AuAg4Al (Cmmm), neutral Ag vacancy (site 1 of 2), 36-atom cell
functional: HSE06
density of states within about 0.4 eV of the Fermi energy: 0.262 states/eV per atom

CuZn3Ga (Cmcm, No. 63)
functional: LDA
E_f: -0.03 eV atom⁻¹

Pt5SnSb (P4/mmm, No. 123), neutral Sb monovacancy, 28-atom simulation cell, with respect to the elemental phases
functional: BEEF-vdW
remark: doubtful: it includes the strain energy of another functional's geometry
formation energy: 2.01 eV

MnBr2 (manganese(II) bromide) (P63mc, No. 186)
functional: rev-vdW-DF2
magnetic moment per atom: 1.67 μ_B/atom

Rb2Ti6O13 (rubidium hexatitanate) (C2/m, No. 12), neutral O monovacancy (site 3 of 7), 42-atom supercell
functional: r²SCAN
net spin magnetization integrated over the cell: 2 Bohr magnetons
max. atomic spin moment ms: 0.363 Bohr magnetons

Nb2IrAl3, (10-10) slab, ca. 9 Å thick, in the ordered crystal's own setting, outermost Al sites occupied by Co
functional: HSE06
magnetic moment per atom: 0.20 μ_B/atom

(001) BaIrO5 surface (P-1, No. 2), t_film = 13.2 Å
functional: vdW-DF-cx
density of states within about 0.2 eV of the Fermi energy: 0.671 states/eV per atom

SnPtS3Se (Cm, No. 8), In dopant on a Pt site, 1/6 substitution
functional: HSE06+D3(BJ)
calculated maximum gap around the Fermi energy: 1.251 eV
calculated energy of the lowest unoccupied state relative to the highest occupied state: 0.000 eV

CoPd2 (C2/m, No. 12)
functional: HISS
density of states within about 0.2 eV of the Fermi energy: 0.253 states/eV per atom
spin polarisation of the electronic states near the Fermi level: -26.86 %
max. atomic spin moment ms: 2.504 Bohr magnetons

MgZn2Se2Te (Imm2, No. 44)
functional: r²SCAN
E_f: -0.90 eV atom⁻¹

SrNbNO2 (P4mm, No. 99), Ba dopant on a Sr site, 1/8 substitution
functional: PBEsol
ΔE_sub: 0.04 eV

Pt2Te3 (C2/m, No. 12), Mg dopant on a Pt site (next to 3 Pt and 3 Te), 1/12 substitution
functional: r²SCAN
density of states within about 0.4 eV of the Fermi energy: 0.342 states/eV per atom

ordered Zr0.25Ti0.75Te2 (R-3m, No. 166), free-standing 2D crystal, layer count 2
functional: rVV10
remark: doubtful
density of states within about 0.2 eV of the Fermi energy: 0.377 states/eV per atom

(110) NiCuZnAl surface (P4mm, No. 99), t_film = 6.1 Å
functional: LDA
remark: doubtful
density of states within about 0.2 eV of the Fermi energy: 0.391 states/eV per atom

delafossite AgAlO2 (R-3m)
functional: HSE06
calculated maximum gap around the Fermi energy: 2.834 eV
calculated energy of the lowest unoccupied state relative to the highest occupied state: 2.834 eV
measured: band gap = 3.2 eV (3-layer polytype, powder, diffuse reflectance)

KIrF6 (potassium hexafluoroiridate(V)), (11-20) slab, ca. 8 Å thick, in the ordered crystal's own setting, outermost F sites occupied by Cl
functional: PBEsol
calculated energy band gap: 0.00 eV

In2GaP2Sb (I-4m2, No. 119)
functional: PET-MAD-S 1.6+D3(BJ) (machine-learned potential)
V/N: 26.1 Å³/atom

Hf2MoFe3 (R-3m, No. 166), Cr dopant on a Mo site, 1/4 substitution
functional: PBEsol
remark: not the ground state
lattice parameter a: 5.021 angstrom
c: 11.58 angstrom
mean dopant-site bond length (CN = 6): 2.363 angstrom
lattice volume change on a per-atom basis: -1.455 %

ScNiAl2 (Cmcm)
functional: PBEsol+DMFT
highest long-lived on-site d-electron moment in the paramagnetic (PM) phase: 0.009 Bohr magnetons
maximum equal-time d-shell moment: 0.973 Bohr magnetons
mass enhancement factor: 1.040

(010) PtSbSe surface (Pmn21, No. 31), t_film = 20.7 Å
functional: HSEsol
calculated energy band gap: 0.00 eV

NbS2 (niobium disulfide) (P-6m2, No. 187), As dopant on a S site (site 3 of 4), 1/24 substitution
functional: optPBE-vdW
density of states within about 0.4 eV of the Fermi energy: 0.741 states/eV per atom

RbMgAuTe2 (Cmme, No. 67)
functional: OFR2
conduction-band effective mass: 0.36 m_e

V12Ga2NiPd (Fm-3)
functional: MACE-MPA-0 (machine-learned potential)
V/N: 13.4 Å³/atom

Zn3S2Se (P31m), Sb substituting for Zn (next to 4 S), 16.7% Sb
functional: r²SCAN
calculated energy of the lowest unoccupied state relative to the highest occupied state: 0.000 eV